Tl3CeF6 [Fm-3m], at 1 GPa / hybrid DFT (HSE06) / largest spin moment on one atom 0.904 μB
Ni2P2S3Se3 [R3] / r²SCAN+rVV10 / largest spin moment on one atom 1.321 μB
V3Se4S2, two-dimensional structure, at the lattice parameters of Sn3Se4S2 / DFT (PBEsol) / largest spin moment on one atom 1.444 μB
trigonal Cu5Mn2O6 [P-31m, no. 162] / DFT (r2SCAN) / largest spin moment on one atom 3.770 μB
trigonal Ni2MgO3 [P-3m1, no. 164], -3% (0001) biaxial strain / PBEsol0 / largest spin moment on one atom 1.700 μB
Mo4Mn2InO17 [P-3m1] / PBE+U / largest spin moment on one atom 3.280 μB
Hf2TiVO8 [P2/m], +1.5% shear strain between [001] and [010] / DFT (PBE) / largest spin moment on one atom 0.998 μB / energy relative to the unstrained cell 0.908 meV/atom / shear stress 1.655 GPa
tetragonal SnMnCu2S4 [I-42m, no. 121], at the lattice parameters of Cu2MnSnSe4 / DFT (PBEsol) / largest spin moment on one atom 4.122 μB [experimental value: SnMnCu2S4 (I-42m): ordered moment = 4.28 μB (for Mn, at 2 K, by neutron diffraction, on a single crystal)]
rhombohedral NiCdO2 [R-3m, no. 166], -1.2% (0001) biaxial strain / DFT (PBE) / largest spin moment on one atom 1.501 μB / energy relative to the unstrained cell 2.243 meV/atom / mean in-plane stress, positive in tension -2.515 GPa
monoclinic V4Fe3CrO16 [C2, no. 5] / PBE+U / largest spin moment on one atom 4.310 μB
monoclinic Mn5Li6O12 [C2, no. 5] / PBE+U / largest spin moment on one atom 3.770 μB
orthorhombic MnCrBaO4 [Pmn21, no. 31] / DFT (r2SCAN) / largest spin moment on one atom 3.720 μB
rhombohedral Cr8KO13 [R-3, no. 148] / PBE+U / largest spin moment on one atom 2.900 μB
monoclinic EuLiB3S6 [Cc, no. 9] / PBE+U / largest spin moment on one atom 6.740 μB
monoclinic Ta2FeCa3O9 [C2, no. 5] / PBE+U / largest spin moment on one atom 3.730 μB
rhombohedral NiClI [R3m, no. 160], at 4 gigapascals / DFT (r2SCAN) / largest spin moment on one atom 1.459 μB